First-principles data

Task: estimate the LDA result for Cd5Zn2Se7 (Cm, no. 8).
Answer: computed largest gap near EF 0.315 eV and computed HOMO-LUMO energy gap ΔEHL 0.315 eV

Task: estimate the SCAN+rVV10 result for BeHg2ZnSeTe3 (Pm, no. 6).
Answer: reciprocal of the direction-averaged inverse hole effective mass 0.146 m_e

Task: estimate the r²SCAN result for Na(Ca) in CaYCuSTe2 (Cmcm, no. 63) (substitution level 1/6).
Answer: substitution energy E_sub 2.1 eV

Task: estimate the r2SCAN+SOC result for Vac(V)^{×} in V2W5Mo5 (C2/m, no. 12) (36-atom simulation cell).
Answer: density of states N(E) averaged over approximately EF ± 0.4 eV 0.507 states/eV per atom

Q: What does r²SCAN give for the (110) surface of V5Cr4Ni (P4/mmm) (8.2 Å film)?
A: The density of states N(E) averaged over approximately EF ± 0.2 eV is 1.012 states/eV per atom.

Experiment gives RbCuO2 (Cmcm) a volume of 19.50 Å³/atom (diffraction).
Q: What does PBEsol give for RbCuO2 (P21/m, no. 11) (remark: doubtful: it relaxed to a cell whose proportions differ from the given one's by over 8%)?
A: The cell volume per atom is 19 Å3/atom.

Task: estimate the PBEsol result for LiAlSnSe4 (Imma, no. 74).
Answer: computed band gap Eg 0.2 eV

Task: estimate the PET-MAD-S 1.6 (machine-learned potential) result for I(Se) in NbMoS3Se (P1, no. 1) (substitution level 1/6) (remark: doubtful: it includes the strain energy of another functional's geometry).
Answer: substitution energy E_sub 0.4 eV